SrTiO₃ (strontium titanium trioxide) (space group #38), -2% biaxial strain parallel to (010); rigid-ion Morse (force field) (remark: doubtful); atomic volume 11.7 A^3/atom; vs observed: unstrained SrTiO3 (Pm-3m): volume 11.91 Å³/atom (diffraction)
LiNbO3-type magnesium metasilicate, +2.4% biaxial strain parallel to (0001); r2SCAN meta-GGA; hole effective mass (harmonic mean over directions) 1.826 m0
AlGaAsP (space group #24); DFT (PBEsol) (remark: doubtful); CBM effective mass 0.16 m0
WZ gallium monoarsenide; DFT (PBEsol); Hill shear modulus 41.03 GPa; Hill-averaged Young's modulus 103.2 GPa; elastic stiffness constant C11 131.3 GPa; elastic stiffness constant C12 47.24 GPa; elastic stiffness constant C13 31.94 GPa; vs observed: GaAs (F-43m): shear modulus 46.6 GPa, Young's modulus 117 GPa
Re₂Nb (space group #164); MACE-MPA-0 (machine-learned potential); atomic volume 16.6 A^3/atom
SiO₂ (silicon(IV) oxide) (space group #5), -2% biaxial strain parallel to (001); HSE06@PBE; computed minimum vertical band gap 7.568 eV; vs observed: unstrained SiO2 (P42/mnm): optical gap 8.75 eV (single crystal, 290 K, optical absorption threshold)
GaIn₃N₄ (space group #47), under 3 GPa; DFT (PBEsol); ρ_calc 6.908 g/cm³; average nearest-neighbor distance ⟨d_NN⟩ 2.141 Å; N-site bond distance averaged over the first neighbor shell 2.519 Å
In2NSb (space group P-4m2); r²SCAN+rVV10 (remark: doubtful: it includes the strain energy of another functional's geometry); E_form 0.17 eV atom⁻¹
SnSi5C4Ge2 (space group P3m1), +3% biaxial strain in the (10-10) plane, other dimensions held; PBE+D3(BJ); DOS near E_F (about ±0.4 eV) 0.183 states/eV per atom
Al₂Ga₄P₅As (space group #25), under 1 GPa; r²SCAN0+D4; computed energy gap 2.92 eV
Ru₃TaTi₂Ge₃ (space group #38); RPBE; DOS near E_F (about ±0.2 eV) 0.602 states/eV per atom
SnHfPb₂O₆ (space group #83), -2.25% biaxial strain parallel to (001); DFT (PBEsol); out-of-plane strain normal to (001) 1.760 %
Mo₂HfN₃ (space group #194); SevenNet-l3i5 (machine-learned potential); Debye temperature Θ_D from the average sound velocity 446.2 K
Pt₃Co₆TaTi₂ (space group #25); DFT-LDA; a 3.638 Å; unit-cell edge length b 3.686 Å; c 10.90 Å; ρ_calc 13.81 g/cm³; average nearest-neighbor distance ⟨d_NN⟩ 2.517 Å
Ge₂SiC (space group #160); GFN1-xTB (tight binding); atomic volume 17.1 A^3/atom
Zn₃Mn (space group #123), +1.6% biaxial strain parallel to (001); DFT (PBEsol); DOS near E_F (about ±0.4 eV) 0.418 states/eV per atom; largest single-site spin moment (m_max) 3.115 μB; vs observed: unstrained Zn3Mn (α): ordered moment 2.5 μB (for Mn, neutron diffraction)
Zn₃SSe₂ (space group #156), uniaxially strained by -0.5% along [1-100]; DFT-LDA; computed minimum vertical band gap 1.279 eV
Y2In3GaN6 (space group Cm); r2SCAN meta-GGA; CBM effective mass 0.24 m0
PbBrI (space group #156); rev-vdW-DF2; atomic volume 38.7 A^3/atom
MgBaTe₂O₇ (space group #40); DFT (PBEsol) (remark: doubtful); hole effective mass (harmonic mean over directions) 1.700 m0
R8 germanium (space group #148); r2SCAN meta-GGA; atomic volume 20.9 A^3/atom; vs observed: Ge (Fd-3m): volume 22.64 Å³/atom (298 K, diffraction)
SiGe (space group Cm), -1.2% uniaxial strain along [010]; DFT (PBEsol) (remark: doubtful: the gap is so narrow that the bands may be inverted); CBM effective mass 0.25 m0
CuTi (space group #187), -0.8% biaxial strain parallel to (0001); DFT (PBEsol); softest optical mode frequency at q = 0 (negative if unstable) 121.3 cm^-1
cubic perovskite barium zirconium oxide, uniaxially strained by -0.5% along [111]; DFT (PBE) (remark: doubtful); static dielectric constant 64.7; vs observed: unstrained BaZrO3 (cubic perovskite, Pm-3m): static permittivity 40 (ceramic, 10 K, dielectric spectroscopy)
Ta2W2C3N (space group Fmm2), -1.5% biaxial strain in the (001) plane; DFT (PBE); computed energy gap 0.00 eV
cubic caesium lead bromide (space group #221); HSE06@PBE; computed minimum vertical band gap 1.949 eV
Zn₃CdO₄ (space group #160); MACE-MPA-0 (machine-learned potential) (remark: without LO-TO splitting); ω_max(Γ) 549 cm^-1
ScB₃N₄ (space group #25), same cell size and shape as AlB₃N₄; DFT-LDA; DOS near E_F (about ±0.2 eV) 0.171 states/eV per atom
HfSi6C7 (space group R3m); GFN1-xTB (tight binding) (remark: doubtful); hole effective mass (harmonic mean over directions) 1.878 m0
In2NP (space group P3m1), +1.6% biaxial strain in the (10-10) plane, other dimensions held; r2SCAN meta-GGA; average nearest-neighbor distance ⟨d_NN⟩ 2.294 Å; shortest N nearest-neighbour distance 2.193 Å; largest N–ligand distance in the first coordination shell 2.326 Å
CuPt₂Co₆Fe₅ (space group #99); PET-OMat-S (machine-learned potential); Hill shear modulus 67.81 GPa; Hill-averaged Young's modulus 180.9 GPa; elastic stiffness constant C11 236.5 GPa; elastic stiffness constant C12 140.0 GPa; elastic stiffness constant C13 168.6 GPa; elastic stiffness constant C33 208.8 GPa
AgNa₃H₄O₄ (space group #8), uniaxially strained by -2.25% along [010]; r²SCAN+rVV10; computed energy gap 1.51 eV